Calculated properties

formula; symmetry; system; method; average volume per atom [Å³/atom]; lab value
Au₇Sn; #225; -; r2SCAN; 18.2; -
Li2AlBSe4; I-4; -; r2SCAN; 20.6; -
Ag₃Te; #221; -; TM; 19.1; -
Hg3SeTe2; I-4m2; -; BEEF-vdW; 36.2; -
Sc₂BAlN₄; #156; -; HSE06; 11.3; -
beta-yttrium disilicate; #12; -; vdW-DF3-opt2; 13.1; volume 12.92 Å³/atom (280 K, diffraction)
Hf2RuCu; Fm-3m; -; PET-OMAD-S (machine-learned potential); 16.6; -
ZrRu₂Si; #225; -; PET-MAD-S 1.6 (machine-learned potential); 14.6; -
Eu₄Sb₂O; #139; -; MACE-MPA-0 (machine-learned potential); 29.0; -
Nb₅Mo; #65; ε_[010] = -1.2%, uniaxial; MACE-MPA-0 (machine-learned potential); 17.7; -
NaAg₂AlF₆; #225; -; MS0; 12.5; -
La₂TaNb₃Ru₆; #107; -; r2SCAN; 18.1; -
BeZn₂CdTe₄; #111; -; TM; 27.8; -
HfTiZrSn; #99; -; r2SCAN; 20.9; -
Sc₄TiVNi₆; #12; under 15 GPa pressure; PET-OMAD-S (machine-learned potential); 13.0; -
MgAgSe2O6; C2/m; -1.2% uniaxial strain along [100]; r2SCAN-L; 14.6; -